Simulation summary

r2SCAN+rVV10 gives cubic TlSbO₃ (space group Fd3̄m) a magnetic moment of 0.00 μ_B/atom.
DD-RSH-CAM with spin-orbit coupling gives tetragonal SnSrN₂ (space group I4̄2d) a calculated minimum direct energy gap less the fundamental gap with the dielectric-dependent range-separated hybrid DD-RSH-CAM of 0.00 eV.
r²SCAN predicts that tetragonal CuSr₂AgO₄ (space group P4/mmm) has a bulk modulus B0 of 112 GPa.
r²SCAN predicts that cubic VAg₃O₄ (space group P4̄3n) has a magnetic moment of 0.00 μ_B/atom.
r2SCAN+U predicts that cubic NiNaF₃ (space group Pm3̄m) has a heat of formation of -2.54 eV per atom.
r²SCAN gives hexagonal ZnYbSi (space group P6₃/mmc) a cell volume per atom of 19.4 A^3/atom.
PBE predicts that monoclinic Ta₂HfNiO₈ (space group Cm) has a heat of formation of -2.60 eV per atom.
DD-r2SCANH with spin-orbit coupling predicts that rhombohedral ordered MgHf₀.₅Ti₀.₅O₃ (space group R3) has a calculated bandgap of 6.64 eV.
PBEsol gives NaLuW2O8 (space group I-4) a ρ of 7.90 g cm⁻³.
r²SCAN predicts that tetragonal Li₄N₄C (space group P4/mmm) has a magnetic moment of 0.00 μ_B/atom.
r2SCAN+U predicts that orthorhombic CoYbO₃ (space group Pnma) has a cell volume per atom of 10.1 A^3/atom. As measured, it has a volume of 10.06 Å³/atom (diffraction).
PBEsol predicts that ZrVF6 (space group Fm-3m) has a heat of formation of -3.26 eV per atom.
G₀W₀@r2SCAN, before the exciton gives vacancy-ordered double perovskite SnCs₂Cl₆ (space group Fm3̄m) a one-shot GW bandgap before subtracting the exciton binding energy of 5.47 eV.
HSE06 predicts that monoclinic SnPbCs₂ (space group C2/c) has a calculated bandgap of 1.27 eV.
a learned potential, which relaxed it where DFT didn't predicts that V2O5 (space group P21/m) has a volume of the structure optimised with an ML potential alone of 11.20 A^3/atom, an energy of formation from structural optimisation using only a machine-learning force field of -2.320 eV per atom and an energy relative to competing phases after MLIP-only relaxation of 7 meV/atom.
r²SCAN predicts that cubic PbNaCs₂F₆ (space group Fm3̄m) has a magnetic moment of 0.00 μ_B/atom.